Crystal  Space group  Case  Theory  Remark  Result  measured
Ni2Co3Mn3N2  #47  -  optB88-vdW  -  magnetic moment 1.1 μB/atom  -
Pd2MnSb  #123  ferromagnetic (100) planes stacked antiferromagnetically  GGA-PBE  -  electronic density of states near the Fermi level (within about 0.4 eV) 0.596 states/eV per atom; maximum spin magnetic moment on a single atom 3.978 Bohr magnetons; energy relative to the FM-initialized state -47.67 meV per Mn atom  Pd2MnSb (Fm-3m): ordered moment = 4.4 μB (for Mn, magnetic and neutron diffraction study)
zinc-blende CdTe  F-43m  +2.4% uniaxial strain along [001]  AM05  -  lowest q = 0 optical phonon frequency ν_opt (minus sign if imaginary) 135.4 cm^-1  -
BiCuS2  #62  -  PBE+D3(BJ)  -  theoretical Eg^dir 0.730 eV  band gap = 1.65 eV (approximate value)
HfSiC2  #186  -  SevenNet-0 (machine-learned potential)  -  G_VRH 67.88 GPa; Young's modulus E in the Hill approximation 182.0 GPa; elastic constant C11 314.5 GPa; elastic constant C12 150.3 GPa; elastic constant C13 117.8 GPa; elastic constant C33 315.6 GPa  -
MoS2  -  sheet, +1% uniaxial strain along a shortest lattice vector, other dimensions held  LDA  -  theoretical band gap 1.8 eV  -
Ta2HfSrO8  #8  (001) plane strained biaxially by +1.5%  GGA-PBE  doubtful  harmonic mean of the directional hole effective masses 3.594 mₑ  -
β-VLiAsO5  -  +1.5% [100] uniaxial strain  SevenNet-0 (machine-learned potential)  -  V/N 12 Å³ per atom  unstrained VLiAsO5 (Pnma): volume = 11.39 Å³/atom (diffraction)
Au3Cd  Pm-3m  -  optB88-vdW  doubtful  average electron speed at the Fermi level 11.82 10⁵ m/s  -
MoWSe4  #187  -  r2SCAN+rVV10  -  V/N 21 Å³ per atom  -
GeSiP2O  #9  -  GGA-PBEsol  -  aggregate shear-wave velocity VS 3.169 km/s; θD^el 390.5 K  -
HgPbSTe  #156  -  optB88-vdW  doubtful: it includes the strain energy of another functional's geometry  E_f -0.2 eV/atom  -
Zn2Cd2Se3Te  #6  -  Stillinger-Weber (force field)  without LO-TO splitting  highest phonon wavenumber at q = 0 (without LO–TO splitting) 307 cm^-1  -
PbSi3C4  #215  -  GFN1-xTB (tight binding)  -  V/N 12 Å³ per atom  -
orthorhombic BaCl2  Pnma  -  GGA-PBEsol  -  conduction-band effective mass 0.70 mₑ  -
alpha-NiS  P63/mmc  -2.4% biaxial strain in the (0001) plane  PET-OMat-S (machine-learned potential)  -  lowest q = 0 optical phonon frequency ν_opt (minus sign if imaginary) 124.4 cm^-1  -
BiSb2S3  #156  -  revPBE+D3(BJ)  doubtful: it includes the strain energy of another functional's geometry  E_f -0.4 eV/atom  -
InAlN2  #156  -  rev-vdW-DF2  -  theoretical band gap 0.6 eV  Al0.5In0.5N (alloy, wurtzite, P63mc): optical gap = 2.56 eV (film, sputtered on sapphire, degenerate n-type 10^20-10^21 cm-3, Burstein-Moss shifted)
4H-Au  #194  -  GGA-PBEsol  -  V/N 17 Å³ per atom  Au (Fm-3m): volume = 16.96 Å³/atom (diffraction)
GeS  -  sheet  r²SCAN  doubtful: it relaxed to a cell whose proportions differ from the given one's by over 8%  harmonic mean of the directional hole effective masses 0.645 mₑ  -
NaAgIn2S4  C2/m  -  PET-MAD-S 1.6+D3(BJ) (machine-learned potential)  -  compression modulus 63 GPa  -
Al2Y3  #136  -  r²SCAN  -  electronic density of states near the Fermi level (within about 0.4 eV) 1.036 states/eV per atom  -
CuCo7Nb4  #10  +1% [001] uniaxial strain  SevenNet-0 (machine-learned potential)  -  E_strain 0.477 meV per atom; uniaxial stress (tension positive) 1.179 GPa  -
CrAgF3  #140  moments aligned ferromagnetically  GGA-PBE  -  electronic density of states near the Fermi level (within about 0.2 eV) 0.277 states/eV per atom; spin polarization P close to the Fermi level 78.00 %; maximum spin magnetic moment on a single atom 3.169 Bohr magnetons  -